Calculated properties

Ge3Si3N8 (space group C2), +3% biaxial strain in the (001) plane by GGA-PBEsol => lattice constant a 9.646 Å, lattice constant b 6.837 Å, lattice constant c 6.622 Å, density 4.523 g/cm³, mean distance to the nearest neighbour 1.782 Å, shortest distance from Si to its first shell of neighbours 1.736 Å
LaMnSi (space group P4/nmm, No. 129), no spin by GGA-PBEsol => lattice constant a 4.155 Å, lattice constant c 6.783 Å, density 6.295 g/cm³, mean distance to the nearest neighbour 2.553 Å [experimental value: LaMnSi (P4/nmm): a = 4.181 Å]
InGaScAlO6 (space group Cm, No. 8), -1.5% biaxial strain in the (001) plane by GGA-PBE => lattice constant a 12.80 Å, lattice constant b 3.152 Å, lattice constant c 6.062 Å, density 4.890 g/cm³, mean distance to the nearest neighbour 1.876 Å, shortest distance from Sc to its first shell of neighbours 2.038 Å
GeSiO4 (space group Cmmm) by GGA-PBEsol => lattice constant a 6.062 Å, lattice constant b 6.129 Å, lattice constant c 2.785 Å, density 5.286 g/cm³, mean distance to the nearest neighbour 1.809 Å, shortest distance from Si to its first shell of neighbours 1.799 Å
ScGe2SbTe5 (space group P3m1, No. 156), -2% biaxial strain in the (0001) plane by rev-vdW-DF2 => lattice constant a 4.131 Å, lattice constant c 17.32 Å, density 6.163 g/cm³, mean distance to the nearest neighbour 2.912 Å, shortest distance from Sb to its first shell of neighbours 2.958 Å, longest distance from Sb to its first shell of neighbours 3.253 Å
alpha-Si3N4, +1.6% biaxial strain in the (11-20) plane by GGA-PBE => lattice constant a 7.884 Å, lattice constant c 5.751 Å, density 3.050 g/cm³, mean distance to the nearest neighbour 1.750 Å, shortest distance from Si to its first shell of neighbours 1.744 Å, longest distance from Si to its first shell of neighbours 1.778 Å [experimental value: unstrained Si3N4 (α, P31c): a = 7.748 Å (X-ray diffraction), density 3.18 g/cm³ (x-ray diffraction)]
RePt9 (space group P-6m2, No. 187), at 12 GPa by LDA => lattice constant a 2.698 Å, lattice constant c 22.50 Å, density 22.73 g/cm³, mean distance to the nearest neighbour 2.678 Å, shortest distance from Pt to its first shell of neighbours 2.629 Å, longest distance from Pt to its first shell of neighbours 2.771 Å
simple cubic Sb by r²SCAN => lattice constant a 3.094 Å, density 6.826 g/cm³, mean distance to the nearest neighbour 3.094 Å [experimental value: a = 3.16 Å (diffraction); Sb (alpha (grey), rhombohedral, R-3m): density 6.68 g/cm³ (298 K)]
ordered InP0.5Sb0.5 (space group P3m1, No. 156), at 4 GPa by LDA => lattice constant a 4.225 Å, lattice constant c 7.016 Å, density 5.854 g/cm³, mean distance to the nearest neighbour 2.544 Å, shortest distance from P to its first shell of neighbours 2.480 Å, longest distance from P to its first shell of neighbours 2.540 Å
LuBa2Cu3O6 (space group P4/mmm), +1% biaxial strain in the (110) plane by r²SCAN => lattice constant a 3.832 Å, lattice constant c 12.05 Å, density 6.910 g/cm³, mean distance to the nearest neighbour 2.067 Å, shortest distance from Cu to its first shell of neighbours 1.799 Å, longest distance from Cu to its first shell of neighbours 1.922 Å [experimental value: unstrained LuBa2Cu3O6 (P4/mmm): a = 3.84, c = 11.841 Å (diffraction)]
CsCl-type HfPt by GGA-PBE => lattice constant a 3.335 Å, density 16.72 g/cm³, mean distance to the nearest neighbour 2.888 Å [experimental value: a = 3.23 Å (diffraction)]
Ca2PI (space group R-3m, No. 166) by GGA-PBE => lattice constant a 4.310 Å, lattice constant c 22.45 Å, density 3.284 g/cm³, mean distance to the nearest neighbour 2.997 Å, shortest distance from Ca to its first shell of neighbours 2.859 Å, longest distance from Ca to its first shell of neighbours 2.859 Å [experimental value: a = 4.31 Å]
ordered TiGe0.25Si1.75 (space group C2, No. 5), +3% uniaxial strain along [001] by GGA-PBEsol => lattice constant a 4.754 Å, lattice constant b 8.214 Å, lattice constant c 8.787 Å, density 4.459 g/cm³, mean distance to the nearest neighbour 2.571 Å, shortest distance from Si to its first shell of neighbours 2.536 Å
TiMo2SnS8 (space group C2/m, No. 12), +0.8% biaxial strain in the (001) plane by r²SCAN => lattice constant a 11.89 Å, lattice constant b 6.699 Å, lattice constant c 7.398 Å, density 4.089 g/cm³, mean distance to the nearest neighbour 2.434 Å, shortest distance from S to its first shell of neighbours 2.408 Å
YSc2In2N5 (space group R3m, No. 160) by GGA-PBE => lattice constant a 3.329 Å, lattice constant c 39.90 Å, density 6.226 g/cm³, mean distance to the nearest neighbour 2.314 Å, shortest distance from Sc to its first shell of neighbours 2.272 Å, longest distance from Sc to its first shell of neighbours 2.325 Å
SrPdGa3 (space group Cmcm, No. 63), +3% uniaxial strain along [100] by r²SCAN => lattice constant a 6.622 Å, lattice constant b 10.36 Å, lattice constant c 5.947 Å, density 6.567 g/cm³, mean distance to the nearest neighbour 2.676 Å, shortest distance from Pd to its first shell of neighbours 2.526 Å
SrSc2NbO6 (space group R32, No. 155), at 6 GPa by GGA-PBEsol => lattice constant a 5.575 Å, lattice constant c 13.33 Å, density 5.087 g/cm³, mean distance to the nearest neighbour 1.992 Å, shortest distance from Sc to its first shell of neighbours 1.973 Å, longest distance from Sc to its first shell of neighbours 2.171 Å
LaLuAl2O6 (space group I-42m, No. 121), at 6 GPa by GGA-PBE => lattice constant a 5.227 Å, lattice constant c 7.495 Å, density 7.522 g/cm³, mean distance to the nearest neighbour 1.981 Å, shortest distance from La to its first shell of neighbours 2.467 Å, longest distance from La to its first shell of neighbours 2.854 Å
YInN2 (space group P4/nmm) by GGA-PBE => lattice constant a 3.443 Å, lattice constant c 9.420 Å, density 6.893 g/cm³, mean distance to the nearest neighbour 2.308 Å, shortest distance from In to its first shell of neighbours 2.247 Å, longest distance from In to its first shell of neighbours 2.435 Å
NaMnVF6 (space group P42nm), +0.5% biaxial strain in the (001) plane by r²SCAN => lattice constant a 4.872 Å, lattice constant c 9.668 Å, density 3.515 g/cm³, mean distance to the nearest neighbour 1.996 Å, shortest distance from F to its first shell of neighbours 1.936 Å, longest distance from F to its first shell of neighbours 2.505 Å
CdSnO3 (space group C2/m, No. 12) by r²SCAN => lattice constant a 12.10 Å, lattice constant b 3.256 Å, lattice constant c 7.271 Å, density 6.766 g/cm³, mean distance to the nearest neighbour 2.055 Å, β of the conventional cell 106.9 ° [experimental value: CdSnO3 (perovskite type, Pnma): density 7.615 g/cm³ (X-ray cell volume)]
ordered InGa0.5Al0.5O3 (space group P-6m2, No. 187), +3.6% biaxial strain in the (0001) plane by GGA-PBEsol => lattice constant a 3.412 Å, lattice constant c 11.58 Å, density 6.008 g/cm³, mean distance to the nearest neighbour 1.970 Å, shortest distance from In to its first shell of neighbours 2.210 Å, longest distance from In to its first shell of neighbours 2.212 Å
AlB2-type ZrB2 (space group P6/mmm, No. 191) by r²SCAN => lattice constant a 3.168 Å, lattice constant c 3.551 Å, density 6.071 g/cm³, mean distance to the nearest neighbour 2.069 Å [experimental value: a = 3.169, c = 3.53 Å, density 6.09 g/cm³ (hexagonal, from X-rays)]
La2FeCoO6 (space group P-1, No. 2), +3% uniaxial strain along [100] by GGA-PBEsol => lattice constant a 5.538 Å, lattice constant b 5.391 Å, lattice constant c 5.409 Å, density 7.177 g/cm³, mean distance to the nearest neighbour 2.009 Å, shortest distance from O to its first shell of neighbours 1.894 Å
ordered Sn0.5Ge0.5O2 (space group I4_1/a, No. 88) by GGA-PBEsol => lattice constant a 4.825 Å, lattice constant c 10.71 Å, density 6.800 g/cm³, mean distance to the nearest neighbour 1.839 Å
ordered RbGeCl1.5Br1.5 (space group P-4m2, No. 115) by GGA-PBEsol => lattice constant a 5.311 Å, lattice constant c 10.63 Å, density 3.668 g/cm³, mean distance to the nearest neighbour 2.852 Å
LiLaCdP2 (space group Pmmm, No. 47), at 5 GPa by GGA-PBEsol => lattice constant a 3.897 Å, lattice constant b 4.019 Å, lattice constant c 5.750 Å, density 5.904 g/cm³, mean distance to the nearest neighbour 2.576 Å, shortest distance from Cd to its first shell of neighbours 2.647 Å
ordered Cd0.4Hg0.4Zn0.2S (space group Imm2, No. 44) by GGA-PBEsol => lattice constant a 4.055 Å, lattice constant b 4.058 Å, lattice constant c 28.97 Å, density 5.934 g/cm³, mean distance to the nearest neighbour 2.473 Å
TaNbRu5Pt (space group Pmm2, No. 25) by GGA-PBE => lattice constant a 3.905 Å, lattice constant b 3.913 Å, lattice constant c 7.799 Å, density 13.57 g/cm³, mean distance to the nearest neighbour 2.744 Å, shortest distance from Ru to its first shell of neighbours 2.727 Å
GaPO4 (space group P3_121, No. 152), at 15 GPa by GGA-PBEsol => lattice constant a 4.437 Å, lattice constant c 10.66 Å, density 4.513 g/cm³, mean distance to the nearest neighbour 1.579 Å, mean distance from the Ga site to its 4 nearest neighbours 1.817 Å [experimental value: GaPO4 (trigonal, P3121) at ambient pressure: density 3.567 g/cm³]
GaAlO3 (space group R-3, No. 148), -0.75% biaxial strain in the (0001) plane by GGA-PBE => lattice constant a 4.895 Å, lattice constant c 13.47 Å, density 5.158 g/cm³, mean distance to the nearest neighbour 1.891 Å, shortest distance from O to its first shell of neighbours 1.881 Å, longest distance from O to its first shell of neighbours 2.125 Å
Mo2SSe2Te (space group P3m1), +1.6% biaxial strain in the (0001) plane by PBE+D3(BJ) => lattice constant a 3.349 Å, lattice constant c 12.74 Å, density 6.839 g/cm³, mean distance to the nearest neighbour 2.533 Å, shortest distance from Mo to its first shell of neighbours 2.440 Å, longest distance from Mo to its first shell of neighbours 2.704 Å